HSEsol+SOC run on hexagonal Ga3NiPt2Y3 (space group #189) (remark: doubtful) finished: density of states within about 0.2 eV of the Fermi level = 0.507 states/eV per atom
PET-MAD-S 1.6 (machine-learned potential) run on tetragonal Hg2MgPbTe4 (space group #82) finished: formation energy = -0.42 eV per atom
LDA run on cubic BaF6Ge (space group #225) finished: shear modulus (Hill average) = 17.04 GPa, Young's modulus (Hill average) = 46.66 GPa, elastic constant C11 = 159.9 GPa, elastic constant C12 = 9.26 GPa, elastic constant C44 = 1.76 GPa
PET-MAD-S 1.6 (machine-learned potential) run on monoclinic Al2As4Ga3Sb (space group #8) finished: volume = 24.0 Å³ per atom
PBEsol run on cubic CdF6Na2 (space group #225) (remark: without LO-TO splitting) finished: highest zone-center phonon frequency = 500 cm⁻¹
DD-r²SCANH run on cubic O8SiSn6 (space group #216) finished: theoretical smallest direct gap = 3.079 eV, median energy of the optical transitions = 6.482 eV
r2SCAN run on tetragonal AlCo2Ga2Ir (space group #107) finished: net magnetic moment = 0.14 μB per atom
r²SCAN+rVV10 run on NbNi2 (space group Immm) finished: formation energy = -0.22 eV per atom
PBEsol run on NiAsS (space group Pmn21) finished: volume = 15.2 Å³ per atom [experimental value: NiAsS (P213): volume = 15.34 Å³/atom (diffraction)]
HSE06+D3 run on AlSF (space group P3m1) finished: lattice constant a = 3.606 Å, lattice constant c = 5.133 Å, density = 2.241 g/cm³, mean distance to the nearest neighbour = 1.859 Å, mean distance from Al to its nearest neighbour = 1.653 Å
HSE06 run on Sr2AgAs (space group R-3m) finished: theoretical band gap = 0.80 eV
PET-OMat-S+D3(BJ) (machine-learned potential) run on β-GaSe (space group P63/mmc), +1.5% uniaxial strain along [1-100] (remark: without LO-TO splitting) finished: highest zone-center phonon frequency = 297 cm⁻¹ [experimental value: unstrained GaSe (hexagonal layered (beta), P63/mmc): highest zone-centre phonon = 306.4 cm⁻¹ (single crystal, Raman scattering)]
EAM (force field) run on trigonal Al2Au3PdZr2 (space group #156) finished: lowest optical phonon at the zone centre (negative if imaginary) = 44.77 cm⁻¹
vdW-DF3-opt2 run on tetragonal AuTa4 (space group #87) finished: volume = 17.8 Å³ per atom
r2SCAN run on cubic Au2Sb (space group #225) finished: density = 12.39 g/cm³, mean distance to the nearest neighbour = 2.821 Å, lattice constant a = 6.515 Å, mean distance from the Au site to its 4 nearest neighbours = 2.821 Å
TASK run on orthorhombic CaH5KNa2 (space group #71) finished: mean electron effective mass = 0.78 electron masses
r2SCAN run on orthorhombic CdMg2Se3 (space group #71) finished: volume = 21.4 Å³ per atom
r²SCAN+SOC run on tetragonal CdGeS4Tl2 (space group #121) finished: hole mass (harmonic mean over directions) = 0.767 m_e
PET-OMat-S+D3(BJ) (machine-learned potential) run on rhombohedral HgMgS2 (space group #166) finished: elastic constant C11 = 55.26 GPa, elastic constant C12 = 28.84 GPa, elastic constant C13 = 31.72 GPa, elastic constant C33 = 205.2 GPa, elastic constant C44 = -3.95 GPa
optB88-vdW run on tetragonal BaCuO2SeSr (space group #139), under biaxial strain of +1.5% in the (001) plane finished: density of states within about 0.4 eV of the Fermi level = 0.405 states/eV per atom
HSE06 run on cubic F6K2MgZn (space group #225) (remark: doubtful: it includes the strain energy of another functional's geometry) finished: formation energy = -3.07 eV per atom
LDA run on orthorhombic CN3NbTi3 (space group #25), using the Ti3VCN3 cell parameters finished: density of states within about 0.2 eV of the Fermi level = 0.359 states/eV per atom
HISS run on tetragonal Hf4Si4TaW3 (space group #121), under biaxial strain of -0.75% in the (001) plane finished: theoretical band gap = 0.00 eV
PET-OMat-S (machine-learned potential) run on tetragonal Au3Sb2Sn (space group #139) finished: volume = 24.1 Å³ per atom
SG4 run on orthorhombic Ag2GeHgSe2Te2 (space group #42), -3% [100] uniaxial strain finished: volume = 28.2 Å³ per atom
WC run on monoclinic Cu2GeS2SeTeZn (space group #8) (remark: doubtful: it includes the strain energy of another functional's geometry) finished: energy of mixing from Cu2ZnGeS3Te and Cu2ZnGeSe3Te in the Cm structure = 8.821 meV/atom
r2SCAN run on tetragonal Ba4GeS5 (space group #79) (remark: doubtful) finished: hole mass (harmonic mean over directions) = 1.708 m_e
PBEsol run on rhombohedral Ca3O8Ta2 (space group #166) finished: volume = 14.3 Å³ per atom
r²SCAN+rVV10 run on orthorhombic CoNi4Pd (space group #65), under biaxial strain of +0.75% in the (001) plane finished: density of states within about 0.2 eV of the Fermi level = 1.052 states/eV per atom, spin polarisation near the Fermi level = -71.37 %, largest spin moment on one atom = 2.107 μB
PBEsol run on orthorhombic Al6CuTi (space group #65) finished: volume = 15.5 Å³ per atom
PBEsol run on tetragonal AgPdZr (space group #107) finished: lowest optical phonon at the zone centre (negative if imaginary) = 134.3 cm⁻¹, resistivity from phonons at 300 K (in the basal plane) = 17.05 μΩ cm, resistivity from phonons at 300 K (along c) = 19.38 μΩ cm, electron-phonon coupling constant λ = 0.272, electrons' mean free path at 300 K = 9.765 nm
r2SCAN run on tetragonal AsClF4Fr2O (space group #107) finished: static dielectric constant = 7.9